formula	space group	case	functional	remark	result	expt.
Nb2Se3 (niobium selenide)	P21/m	shear strain of +4.5% between the [001] and [010] directions	LAK	-	average DOS within approximately ±0.2 eV of the Fermi level 0.431 states/eV per atom	-
Ni3Pt4Cu intermetallic	P4/mmm	+3% uniaxial deformation along [001], cell otherwise fixed	hybrid DFT (HSE06)	-	average DOS within approximately ±0.2 eV of the Fermi level 0.344 states/eV per atom; spin polarisation near the Fermi level -28.95 %; largest on-site spin moment 1.355 μ_B	-
ScTa2In4 intermetallic	I4/mmm	-	MS-PBEl	-	average DOS within approximately ±0.2 eV of the Fermi level 0.464 states/eV per atom	-
SrAu5	P6/mmm	-	DFT-PBEsol	doubtful	average DOS within approximately ±0.2 eV of the Fermi level 0.396 states/eV per atom	-
Pd7Al intermetallic	I4/mmm	with the lattice vectors of Ag7Al	vdW-DF	-	average DOS within approximately ±0.2 eV of the Fermi level 1.267 states/eV per atom	-
Mg2Ni intermetallic	I4/mcm	-	revTPSS	doubtful	average DOS within approximately ±0.2 eV of the Fermi level 0.360 states/eV per atom	-
B2 YZn	-	-	DFT (LDA)	-	average DOS within approximately ±0.2 eV of the Fermi level 1.165 states/eV per atom; mean magnitude of the group velocity on the Fermi surface 2.774 10⁵ m/s	-
BaZrN2 (barium zirconium nitride)	R-3m	-	DFT-PBEsol	doubtful: the average over energy may be far from the value at the Fermi level itself, and can even change the other way	average DOS within approximately ±0.2 eV of the Fermi level 0.184 states/eV per atom	-
Ni3Cu5 intermetallic	P4mm	+2% uniaxial deformation along [110], cell otherwise fixed	DFT (LDA)	-	average DOS within approximately ±0.2 eV of the Fermi level 0.953 states/eV per atom	-
Sr2NiCuAs2 (strontium nickel copper arsenide)	P-6m2	-	PBEsol+SOC	-	average DOS within approximately ±0.2 eV of the Fermi level 0.466 states/eV per atom	-
double perovskite Sr2NiReO6	-	-	DFT (LDA)	-	average DOS within approximately ±0.2 eV of the Fermi level 0.682 states/eV per atom; spin polarisation near the Fermi level 0.24 %; largest on-site spin moment 1.345 μ_B	-
C4 Hf1 P1 Zr4	I4/mmm	-	SCAN	-	average DOS within approximately ±0.2 eV of the Fermi level 0.183 states/eV per atom	-
SnZnSe2 (tin zinc selenide)	P4/mmm	-	DFT (r2SCAN)	-	average DOS within approximately ±0.2 eV of the Fermi level 0.201 states/eV per atom; mean magnitude of the group velocity on the Fermi surface 8.744 10⁵ m/s	-
BaZrP2	R-3m	-	hybrid DFT (HSE06)	-	average DOS within approximately ±0.2 eV of the Fermi level 0.090 states/eV per atom	-
Ti4PtGa intermetallic	I422	-	MS-B86bl	-	average DOS within approximately ±0.2 eV of the Fermi level 1.289 states/eV per atom	-
NbW4Co5 intermetallic	P4/mmm	-	DFT (r2SCAN)	-	average DOS within approximately ±0.2 eV of the Fermi level 1.221 states/eV per atom	-
Hf2 S5 Sn1 Te1	P3m1	-	rMS-RPBEl	-	average DOS within approximately ±0.2 eV of the Fermi level 0.313 states/eV per atom	-
4H-Ag	-	-	SCAN	-	average DOS within approximately ±0.2 eV of the Fermi level 0.265 states/eV per atom; mean magnitude of the group velocity on the Fermi surface 14.32 10⁵ m/s	-
B20 MnGe	-	spin arrangement: tetrahedral	AM05	-	average DOS within approximately ±0.2 eV of the Fermi level 1.006 states/eV per atom; largest on-site spin moment 1.018 μ_B	MnGe (B20 cubic, P213): ordered moment 1.83 μB (for Mn, 10 K, neutron powder diffraction)
La2P	I4/mmm	-2.25% biaxial strain in the (001) plane	DFT (LDA)	-	average DOS within approximately ±0.2 eV of the Fermi level 1.134 states/eV per atom; elastic strain energy 11.95 meV/atom; mean biaxial stress (tension positive) -3.443 GPa	-
Fe2B (iron boride)	I4/mcm	under 4.5 GPa pressure	DFT-PBEsol	-	average DOS within approximately ±0.2 eV of the Fermi level 0.861 states/eV per atom; spin polarisation near the Fermi level -6.46 %; largest on-site spin moment 1.596 μ_B; magnetocrystalline anisotropy K per atom (K > 0 for an easy axis) 0.053 meV/atom; magnetocrystalline anisotropy energy density (positive for an easy axis) 1.000 MJ/m³; M_orb for the most magnetic atomic species 0.035 μ_B	Fe2B (tetragonal CuAl2-type, I4/mcm) at ambient pressure: ordered moment 1.9 μB (for Fe); Fe2B (tetragonal, I4/mcm) at ambient pressure: magnetic anisotropy constant -0.43 MJ/m³ (293 K)
Ba2IrPtIn4 intermetallic	Amm2	+2% axial strain in the [010] direction	optPBE-vdW	-	average DOS within approximately ±0.2 eV of the Fermi level 0.418 states/eV per atom	-
NiB (nickel boride)	Cmcm	-	hybrid DFT (HSE06)	-	average DOS within approximately ±0.2 eV of the Fermi level 0.191 states/eV per atom; mean magnitude of the group velocity on the Fermi surface 6.476 10⁵ m/s	-
Ni2AuSn4 intermetallic	R-3m	under 16 GPa pressure	DFT (r2SCAN)	-	average DOS within approximately ±0.2 eV of the Fermi level 0.260 states/eV per atom	-
V2CoNi2Si4 (vanadium cobalt nickel silicide)	P3m1	-	DFT (r2SCAN)	-	average DOS within approximately ±0.2 eV of the Fermi level 0.402 states/eV per atom; spin polarisation near the Fermi level 52.74 %; largest on-site spin moment 0.735 μ_B	-
La3Se4	R-3m	-	rVV10	-	average DOS within approximately ±0.2 eV of the Fermi level 0.365 states/eV per atom; G_VRH 12.93 GPa; Hill-averaged Young's modulus 34.54 GPa; c11 72.84 GPa; c12 26.28 GPa; c13 22.41 GPa	-
Hf2W2N3 (hafnium tungsten nitride)	Imm2	-1% isotropic strain within the (010) plane	mBEEF	-	average DOS within approximately ±0.2 eV of the Fermi level 0.481 states/eV per atom	-
As1 Ni2 Pd1 Te1	P21/m	-	LAK	-	average DOS within approximately ±0.2 eV of the Fermi level 0.611 states/eV per atom	-
Mg2Y3Al intermetallic	P-3m1	-	r2SCAN+rVV10	-	average DOS within approximately ±0.2 eV of the Fermi level 0.861 states/eV per atom	-
Mg2HfBiO6 (magnesium hafnium bismuth oxide)	R3	-	TASK	-	average DOS within approximately ±0.2 eV of the Fermi level 0.483 states/eV per atom	-
Rb2Sc2Bi2S (rubidium scandium bismuth sulfide)	I4/mmm	with the lattice vectors of Cs2Sc2Bi2S	DFT (r2SCAN)	-	average DOS within approximately ±0.2 eV of the Fermi level 0.199 states/eV per atom	-
Co2NiCu2Al5 intermetallic	Cm	-	DFT (r2SCAN)	-	average DOS within approximately ±0.2 eV of the Fermi level 0.506 states/eV per atom	-